Within LDA, antimony incorporated on the tellurium sublattice in BiTeCl (bismuth tellurochloride) [P6₃mc, no. 186] ((0001) biaxial strain ε∥ = +4.5% (ordered-cell indexing), 25% Sb) is found to have a theoretical largest energy gap near the Fermi level of 0.424 eV and a theoretical ε(lowest unoccupied) − ε(highest occupied) of 0.000 eV. Experiment gives undoped BiTeCl (polar hexagonal layered, P63mc) a band gap of 0.7 eV (optical spectroscopy).

Within GGA-PBE, Cu2ScGaO4 [P-3m1] is found to have a theoretical largest energy gap near the Fermi level of 0.873 eV and a theoretical ε(lowest unoccupied) − ε(highest occupied) of 0.873 eV.

GeSi₃O₈ [C2, no. 5] was studied in GGA-PBEsol, where its theoretical largest energy gap near the Fermi level equals 4.776 eV and its theoretical ε(lowest unoccupied) − ε(highest occupied) equals 4.776 eV.

Na₂TaNbO₆ [R3, no. 146] was studied in HSE, where its theoretical largest energy gap near the Fermi level equals 4.162 eV and its theoretical ε(lowest unoccupied) − ε(highest occupied) equals 4.162 eV.

A neutral germanium-on-tin antisite in Sn₃Ge₃N₈ [R3, no. 146] (28-atom supercell) was studied in RPBE, where its theoretical largest energy gap near the Fermi level equals 0.406 eV and its theoretical ε(lowest unoccupied) − ε(highest occupied) equals 0.406 eV.

Within HSE, phosphorus incorporated on the oxygen sublattice (site 3 of 3) in α-cadmium sulfate [Pmn2₁, no. 31] (on 1 of 16 sublattice sites) is found to have a theoretical largest energy gap near the Fermi level of 2.600 eV, a theoretical ε(lowest unoccupied) − ε(highest occupied) of 2.600 eV, a net spin magnetic moment per cell of 1 μB and a maximum atom-resolved spin moment of 0.343 μB.

Within AM05, Ge₂Si₃ [P1̄, no. 2] is found to have a theoretical largest energy gap near the Fermi level of 0.403 eV and a theoretical ε(lowest unoccupied) − ε(highest occupied) of 0.403 eV.

Within HSE06@PBE, Ga2AlAs3 [P3m1] is found to have a theoretical largest energy gap near the Fermi level of 1.266 eV and a theoretical ε(lowest unoccupied) − ε(highest occupied) of 1.266 eV.

Within HSE06@PBE, a neutral tungsten-on-molybdenum antisite (site 1 of 3) in WMo₃S₈ [Pmm2, no. 25] (24-atom supercell) is found to have a theoretical largest energy gap near the Fermi level of 1.308 eV and a theoretical ε(lowest unoccupied) − ε(highest occupied) of 1.308 eV.

Within B3LYP, InYAl2N4 [P3m1] is found to have a theoretical largest energy gap near the Fermi level of 3.023 eV and a theoretical ε(lowest unoccupied) − ε(highest occupied) of 3.023 eV.

The neutral selenium vacancy in TlAlSSe [R3m, no. 160] (28-atom supercell) was studied in GGA-PBEsol, where its theoretical largest energy gap near the Fermi level equals 0.211 eV and its theoretical ε(lowest unoccupied) − ε(highest occupied) equals 0.000 eV.

Ba2ScTaO6 [P4/mmm] was studied in HSEsol, where its theoretical largest energy gap near the Fermi level equals 2.296 eV and its theoretical ε(lowest unoccupied) − ε(highest occupied) equals 2.296 eV. When Ba2ScTaO6 (Fm-3m) is measured, the band gap is 4.66 eV (powder, diffuse reflectance).